Compound  Symmetry  Functional  Result  measured
Nb4Ta3Mo2  P-3m1  MS-PBEl  average DOS within approximately ±0.2 eV of the Fermi level 1.025 states/eV per atom  -
TaAgCu2  Fm-3m  HSE06  average DOS within approximately ±0.2 eV of the Fermi level 0.276 states/eV per atom; average band velocity magnitude at E_F 5.544 10⁵ m/s  -
Hf2Nb2CN3  P4mm  r2SCAN+rVV10  average DOS within approximately ±0.2 eV of the Fermi level 0.324 states/eV per atom  -
LiMgPtSb  F-43m  PBEsol  average DOS within approximately ±0.2 eV of the Fermi level 0.123 states/eV per atom  -
Ru3CuAl2  P3m1  AM05  average DOS within approximately ±0.2 eV of the Fermi level 0.878 states/eV per atom  -
rhombohedral LaFeO3  -  PBEsol  average DOS within approximately ±0.2 eV of the Fermi level 0.534 states/eV per atom; spin polarisation near the Fermi level -62.52 %; largest on-site spin moment 2.499 Bohr magnetons  LaFeO3 (Pnma): ordered moment 4.6 μB (for Fe)
LaMnGe  P4/nmm  HSE06  average DOS within approximately ±0.2 eV of the Fermi level 0.278 states/eV per atom; spin polarisation near the Fermi level -77.06 %; largest on-site spin moment 4.428 Bohr magnetons  ordered moment 2.41 μB (for Mn, 280 K, neutron powder diffraction)
Nb2Ta3  C2/m  BLYP  average DOS within approximately ±0.2 eV of the Fermi level 1.518 states/eV per atom  -